Formula, Symmetry, System, Method, Remark, Result, measured
O6PbRuSrZr, I-4, -, GGA-PBEsol, -, formation energy per atom -2.2 eV atom⁻¹, -
aluminium trichloride, C2/m, +1.5% biaxial (001) strain at constant perpendicular cell length, PBE+D3(BJ), -, average nearest-neighbor distance 2.343 angstrom; minimum first-shell distance around Cl 2.343 angstrom; distance from Cl to its farthest first-shell neighbor 2.344 angstrom, -
AsBInSb, Pmm2, -, GGA-PBE, without LO-TO splitting, highest optical phonon frequency at Γ 616 cm-1, -
L10 PdZn, P4/mmm, -1% uniaxial deformation along [100], PW91, -, theoretical band gap E_g 0.0 eV, -
In2N5Sc2Y, Immm, +1.6% (001) biaxial strain, r²SCAN, -, energy relative to the unstrained structure 8.028 meV/atom; average in-plane stress (tensile positive) 6.251 GPa, -
BNbRu, P-62m, +3% uniaxial deformation along [11-20], PW91, -, average DOS within approximately ±0.2 eV of the Fermi level 0.673 states/eV per atom, -
B2RuV2, P4/mnc, -, GGA-PBE, -, cell length a 5.675 angstrom; unit cell dimension c 6.298 angstrom, -
cadmium monosulfide, P63mc, lattice parameters set to CdSe values, revPBE+D3(BJ), -, Hill-averaged shear modulus G_H 17.13 GPa; E_VRH 43.38 GPa; C11 55.25 GPa; C12 21.53 GPa; C13 15.69 GPa, "unstrained CdS (P63mc): shear modulus 15 GPa, Young's modulus 45 GPa, C12 54 GPa; unstrained CdS (greenockite, P63mc): C11 83.1 GPa (single crystal, 298 K, constant electric field); unstrained CdS (hexagonal, P63mc): C13 46.38 GPa (single crystal)"
Nb3P5Ta2, C2/m, -, r²SCAN, -, average DOS within approximately ±0.2 eV of the Fermi level 0.614 states/eV per atom, -
Hf2I3P3, Pm, -2% (001) biaxial strain, PBE+D3(BJ), -, "theoretical direct gap E_g,dir 0.489 eV", -
Ru2Si, P63/mmc, -, GGA-PBE, -, average DOS within approximately ±0.2 eV of the Fermi level 1.315 states/eV per atom, -
HfMoSi, P3m1, -, PET-OMAD-S (machine-learned potential), -, Hill-averaged shear modulus G_H 38.25 GPa; E_VRH 105.6 GPa; C11 197.3 GPa; C12 88.69 GPa; C13 144.2 GPa; C33 212.1 GPa, -